First-principles data

Formula & Symmetry & Case & Theory & Remark & Result & measured \\
\hline
tetragonal hafnium titanate & P-4m2 & - & GGA-PBEsol & - & ΔH$_{f}$ -3.21 eV/atom & HfTiO4 (orthorhombic alpha-PbO2 type, disordered, Pbcn): formation enthalpy = -3.513 eV/atom (powder, 298 K, oxide-melt solution calorimetry with tabulated oxide enthalpies) \\
monoclinic CuGaMg$_{4}$O$_{6}$ & P2/m & - & HSE03 & - & calculated min. direct gap 2.042 eV & - \\
Cd2HgZnS4 & P3m1 & +0.8% biaxial strain in the (0001) plane & r2SCAN meta-GGA & - & (0001) out-of-plane strain -0.680 % & - \\
orthorhombic Pb$_{2}$SSe & Pmm2 & - & GLLB-SC & doubtful & electron effective mass 0.19 mₑ & - \\
rhombohedral GeSi & R3m & ε$_{biax}$ = +1% in the (11-20) plane, all other strains zero & PET-OMat-S (machine-learned potential) & - & elastic strain energy 2.364 meV atom⁻¹; mean in-plane stress (negative in compression) 1.724 GPa & - \\
monoclinic HfS$_{3}$Se$_{5}$Sn$_{3}$ & Pm & -0.75% biaxial strain parallel to (001) & SevenNet-0+D3(BJ) (machine-learned potential) & - & cell volume per atom 24.1 Å³/atom & - \\
YScAl4N6 & Cm & on the lattice of YScGa4N6 & r2SCAN meta-GGA & - & m$_{h}$* (harmonic average over directions) 1.485 mₑ & - \\
monoclinic HfIr$_{4}$Si$_{4}$Ti$_{2}$Zr & Pm & +1.5% shear, axes [100] and [010] & GGA-PBE & - & D(E) averaged from about 0.4 eV below to about 0.4 eV above E$_{F}$ 0.602 states/eV per atom; elastic strain energy 1.202 meV atom⁻¹; shear stress σ$_{s}$ 1.674 GPa & - \\
trigonal BiS$_{2}$Sb & P3m1 & +2.4% biaxial strain parallel to (0001) & PBE+D3(BJ) & - & cell volume per atom 26.1 Å³/atom & - \\
rhombohedral GeO$_{6}$SiSn$_{2}$ & R3 & - & GGA-PBEsol & - & electron effective mass 0.88 mₑ & - \\
tetragonal HfSe$_{4}$Zr & P4/nbm & - & HSE06@PBE & - & calculated band-gap energy 1.26 eV & - \\
rhombohedral LaSi$_{8}$Sr$_{3}$ & R32 & - & GGA-PBE & - & mass per unit volume 3.724 g/cm3; ⟨d$_{NN}$⟩ 2.674 Å; lattice constant a 9.234 Å; c-axis lattice parameter 11.35 Å; mean distance between the lanthanum site and the 8 closest atoms 3.260 Å & - \\
Y2GaPb2As & Amm2 & - & DFT-LDA & - & calculated band-gap energy 0.00 eV & - \\
BN & Fm-3m & - & r2SCAN meta-GGA & doubtful: it includes the strain energy of another functional's geometry & structural energy difference relative to the P63/mmc form 1957 meV atom⁻¹ & - \\
tetragonal Al$_{2}$CoNi & P4/mmm & under 4.5 GPa pressure & PET-OMAD-S (machine-learned potential) & - & minimum optical phonon frequency ω$_{min}$ at the Γ point (imaginary modes negative) 190.9 cm^-1 & - \\
hexagonal MoTaTe$_{4}$ & P-6m2 & - & PW91 & doubtful: it includes the strain energy of another functional's geometry & ΔH$_{f}$ -0.30 eV/atom & - \\